{"compound": "orthorhombic SnSi3O8", "space_group": "Cmmm", "system": "oxygen-site arsenic (next to 3 Si), 1 out of 32", "method": "PBE0@PBE", "remark": "doubtful", "calculated widest DOS gap near the Fermi level EF [eV]": 2.725}
{"compound": "Li3Bi", "space_group": "P63/mmc", "system": "(0001) surface, 12.7 Å film", "method": "DFT-PBE", "ionization energy [eV]": 2.97, "observed": "Li3Bi (Fm-3m): ionisation energy 3.6 eV (photoemissive threshold)"}
{"compound": "rhombohedral Bi2SnZn", "space_group": "R3m", "system": "(11-20) surface, 4.7 Å thin film", "method": "DFT-PBE", "surface energy γ [J/m^2]": 0.29}
{"compound": "monoclinic yttrium orthoniobate", "space_group": "P2/c", "system": "(0 0 1) surface, 10.6 Å thin film", "method": "DFT (LDA)", "conduction band minimum below the vacuum level [eV]": 3.97}
{"compound": "GeSiO4", "space_group": "C2221", "system": "neutral F interstitial, 24-atom cell", "method": "PBE+D3(BJ)", "net μ_spin per cell [μB]": 1, "max. atomic spin moment ms [μB]": 0.592}
{"compound": "cubic cobalt sulfoantimonide", "space_group": "P2_13", "system": "(0 0 1) surface, 8.8 Å thin film", "method": "PET-OMat-S (machine-learned potential)", "surface energy γ [J/m^2]": 0.77}
{"compound": "half-Heusler BiCoZr", "system": "(1 1 0) surface, 4.4 Å thin film", "method": "SCAN", "conduction band minimum below the vacuum level [eV]": 3.71}
{"compound": "cubic SnGe", "space_group": "F-43m", "system": "(1 1 0) surface, 11.0 Å thick hydrogen-passivated film", "method": "optB88-vdW", "ionization energy [eV]": 4.70}
{"compound": "Sn2GeSi", "space_group": "Cm", "system": "(010) surface, 5.5 Å film", "method": "DFT (LDA)", "remark": "doubtful", "electronic density of states near the Fermi level (within about 0.2 eV) [states/eV per atom]": 0.537}
{"compound": "rhombohedral GaInO3", "space_group": "R3c", "method": "DFT-PBEsol", "V/N [Å^3/atom]": 11.0, "observed": "GaInO3 (P63/mmc): volume 11.42 Å³/atom (diffraction)"}
{"compound": "NbMoS4", "space_group": "Pmma", "system": "Bi substituting for Nb, 1 in 4", "method": "PBE+D3(BJ)", "unit-cell edge length a [angstrom]": 11.85, "unit cell dimension b [angstrom]": 3.290, "c lattice constant [angstrom]": 5.747, "mean dopant–neighbour distance over the 6 closest atoms [angstrom]": 2.653, "per-atom volume change ΔV/V0 [%]": 4.378}
{"compound": "rhombohedral NbTaLi2O6", "space_group": "R3", "method": "MACE-MPA-0 (machine-learned potential)", "Voigt–Reuss–Hill shear modulus [GPa]": 68.49, "E_VRH [GPa]": 169.2, "LiTaO3–LiNbO3 mixing energy (R3c endmembers as reference) [meV/atom]": -5.427, "VRH Poisson's ratio": 0.235, "longitudinal wave velocity of the polycrystalline aggregate [km s⁻¹]": 5.836, "shear sound speed (polycrystalline) [km s⁻¹]": 3.435}
{"compound": "monoclinic GeSi2N4", "space_group": "Pm", "system": "neutral nitrogen vacancy defect (site 8 of 8), pure-element reservoirs, 28-atom supercell", "method": "PET-OMat-S (machine-learned potential)", "formation energy E_f [eV]": 3.88}
{"compound": "tetragonal FeLiP", "space_group": "P4/nmm", "system": "(1 0 0) surface, 3.7 Å thin film", "method": "PET-OMat-S (machine-learned potential)", "surface energy γ [J/m^2]": 1.39}
{"compound": "monoclinic AlGa3As4", "space_group": "Cm", "system": "(0 1 0) surface, 4.1 Å thin film", "method": "DFT-PBE", "conduction band minimum below the vacuum level [eV]": 3.67}
{"compound": "Cd3Zn3S4Se2", "space_group": "P3m1", "method": "DFT-PBE", "reciprocal of the direction-averaged inverse hole effective mass [m₀]": 0.331}
{"compound": "monoclinic potassium metaniobate", "space_group": "Pm", "system": "neutral hydrogen interstitial, 30 atoms per supercell", "method": "DFT-PBEsol", "remark": "doubtful: a reported test of magnetic order or of stability may not show what is said of it", "calculated widest DOS gap near the Fermi level EF [eV]": 1.829}
{"compound": "CoNiAl2", "space_group": "P21", "system": "(001) surface, 13.7 Å film", "method": "MACE-MPA-0 (machine-learned potential)", "surface energy γ [J/m^2]": 2.48}
{"compound": "Ni2SeTe", "space_group": "R3m", "system": "sheet, 1 layer", "method": "optB88-vdW", "remark": "doubtful", "E_vac − EF [eV]": 5.04}
{"compound": "Sc8YGaN10", "space_group": "P2/m", "method": "hybrid DFT (HSE06)", "calculated electronic band gap [eV]": 1.14}
{"compound": "trigonal Li2RbH3", "space_group": "P-3m1", "system": "(11-20) surface, 5.0 Å thin film", "method": "hybrid DFT (HSE06)", "remark": "doubtful: the cells may differ in a second way, such as a distortion that only some of them made, so their differences needn't come from the stated change", "conduction band minimum below the vacuum level [eV]": 0.95}
{"compound": "wurtzite MgO", "space_group": "P63mc", "system": "(11-20) surface, 6.6 Å film", "method": "rigid-ion Morse (force field)", "surface energy γ [J/m^2]": 1.28, "observed": "MgO (Fm-3m): mean surface energy 1.2 J/m² (approximate experimental value)"}
{"compound": "half-Heusler yttrium platinum antimonide", "system": "(1 1 0) surface, 11.5 Å thin film", "method": "DFT-PBEsol", "surface energy γ [J/m^2]": 1.32}
{"compound": "hexagonal GaTi2", "space_group": "P6_3/mmc", "system": "(11-20) surface, 9.0 Å thin film", "method": "DFT-PBEsol", "E_vac − EF [eV]": 4.37}
{"compound": "monoclinic VNbSnS6", "space_group": "Cm", "system": "two-dimensional crystal, thickness of 2 layers", "method": "hybrid DFT (HSE06)", "total magnetic moment per atom [μB/atom]": 0.22}
{"compound": "monoclinic BaSeS", "space_group": "Cc", "system": "(0 1 0) surface, 7.4 Å thin film", "method": "DFT-PBE", "mean nearest-neighbour distance [angstrom]": 2.582, "distance between the top and bottom atomic planes of the slab [angstrom]": 5.659, "minimum atomic pair distance r_min [angstrom]": 2.258}
{"compound": "cubic GaLiSi", "space_group": "F-43m", "method": "vdW-DF-C09", "V/N [Å^3/atom]": 16.8, "observed": "volume 18.83 Å³/atom (diffraction)"}
{"compound": "orthorhombic dicobalt silicide", "space_group": "Pnma", "system": "(0 1 0) surface, 3.7 Å thin film", "method": "DFT-PBE", "E_vac − EF [eV]": 4.78}
{"compound": "orthorhombic FeCrTe2", "space_group": "Imm2", "method": "DFT-PBE", "total magnetic moment per atom [μB/atom]": 1.52}
{"compound": "In5P3Sb2", "space_group": "R3m", "system": "(11-20) surface, 4.3 Å film", "method": "PBE0", "calculated electronic band gap [eV]": 2.73}
{"compound": "hexagonal Nb2TaZrN4", "space_group": "P-6m2", "system": "neutral zirconium on the niobium site, pure-element reservoirs, 32-atom supercell", "method": "MACE-MPA-0 (machine-learned potential)", "formation energy E_f [eV]": -1.18}
{"compound": "monoclinic Al2InN3", "space_group": "Cm", "method": "HSE06@PBE", "calculated widest DOS gap near the Fermi level EF [eV]": 2.971, "calculated HOMO-LUMO energy gap ΔEHL [eV]": 2.971}